Within PET-OMat-S (machine-learned potential), Fe7Si4 (space group P-6m2) is found to have a volume of 11.8 Å³ per atom.
Within PET-OMat-S+D3(BJ) (machine-learned potential), BiSbTe3 (space group C2/m) is found to have a volume of 33.0 Å³ per atom.
WVSi4 (space group Cmmm) (+1% uniaxial deformation along [100]) was studied in PET-OMAD-S (machine-learned potential), where its volume equals 13.1 Å³ per atom.
Al3PAs2 (space group I-4m2) was studied in GFN1-xTB (tight binding), where its volume equals 21.5 Å³ per atom.
Within Tersoff (force field), Ge is found to have a volume of 22.6 Å³ per atom. In the lab, it shows a volume of 22.64 Å³/atom (298 K, diffraction).
Within MACE-MPA-0 (machine-learned potential), Ir3Ru3MoTi (space group P4mm) is found to have a volume of 14.6 Å³ per atom.
Within SevenNet-0 (machine-learned potential), Al2YLaO6 (space group I-42m) (under 12 GPa) is found to have a volume of 10.1 Å³ per atom.
Pt3Se4Te2 (space group C2/m) (under 1.5 GPa) was studied in optB88-vdW, where its volume equals 23.0 Å³ per atom.
Within PET-MAD-S 1.6 (machine-learned potential), SiGe (space group P3m1) (at 2 GPa) is found to have a volume of 20.9 Å³ per atom.
PdPt3Ge2Si2 (space group Pm) (biaxial ε∥ = +1.5%, (010) plane) was studied in PET-MAD-S 1.6 (machine-learned potential), where its volume equals 15.9 Å³ per atom.
AlNiCu2 (space group Fm-3m) was studied in EAM (force field), where its volume equals 13.0 Å³ per atom.
Within PBE+U, VCrO4-III is found to have a volume of 12.3 Å³ per atom. In the lab, it shows a volume of 11.38 Å³/atom (diffraction).
Within PET-OMAD-S (machine-learned potential), Al3P2As (space group P3m1) (biaxial ε∥ = -3.6%, (0001) plane) is found to have a volume of 20.2 Å³ per atom.
ordered Hg2SnS2.5Te0.5 (space group P3m1) (under 1 GPa) was studied in r²SCAN, where its volume equals 22.8 Å³ per atom.
2H-WSe2 (space group P63/mmc) (-3% uniaxial deformation along [0001]) was studied in PBE+D3(BJ), where its volume equals 19.4 Å³ per atom. As measured, unstrained WSe2 (P63/mmc) has a volume of 20.15 Å³/atom (diffraction).
Within PET-OMAD-S (machine-learned potential), WTaZrN3 (space group P3m1) (under 10 GPa) is found to have a volume of 10.4 Å³ per atom.